Computed values

Task: estimate the PET-OMat-S (machine-learned potential) result for Cd5ZnS4Te2 (P3m1).
Answer: bulk modulus 46 GPa

Task: estimate the GGA-PBEsol result for Al4N3P (Pm).
Answer: hole mass (harmonic mean over directions) 0.380 m_e, shear modulus (Hill average) 81.12 GPa, Young's modulus (Hill average) 206.8 GPa, Poisson's ratio (Hill average) 0.275 and Vickers hardness (empirical estimate) 12.25 GPa

Task: estimate the BEEF-vdW result for TiPd5Si4 (titanium palladium silicide) (P4/mmm).
Answer: volume 14.8 Å³ per atom

Task: estimate the GFN1-xTB (tight binding) result for zinc-blende GaAs (F-43m) (+2% biaxial strain in the (110) plane).
Answer: energy relative to the unstrained cell 6.568 meV/atom and mean in-plane stress, positive in tension 2.137 GPa

Task: estimate the MS-PBEl result for ordered CaHf0.5Zr0.5P2 (P2/m).
Answer: density of states within about 0.4 eV of the Fermi level 0.131 states/eV per atom

Task: estimate the r²SCAN result for Ba2SrCa (F-43m) (remark: doubtful).
Answer: mean Fermi velocity 2.086 10⁵ m/s

Q: What does PET-MAD-S 1.6 (machine-learned potential) give for Mg2CuSn (P4/mmm)?
A: The lowest optical phonon at the zone centre (negative if imaginary) is 78.66 cm⁻¹.

Task: estimate the GGA-PBEsol result for Y3Ag4InO8 (yttrium silver indium oxide) (R-3m).
Answer: electron effective mass 0.55 electron masses

Q: What does HSE06 give for Sr2CoZnO2Se2 (P3m1) (remark: not the ground state)?
A: The calculated band gap is 2.68 eV.

Q: What does LDA give for perovskite Ti3AlC?
A: The density of states within about 0.4 eV of the Fermi level is 0.633 states/eV per atom.

In experiments on unstrained VSe (P63/mmc), the volume is 16.59 Å³/atom (diffraction).
Task: estimate the r²SCAN result for vanadium monoselenide (P63/mmc) (uniaxially strained by +1% along [0001]) (remark: not the ground state).
Answer: volume 19.4 Å³ per atom

Task: estimate the HSE06 result for TiZrMo4 (F-43m).
Answer: volume 17.3 Å³ per atom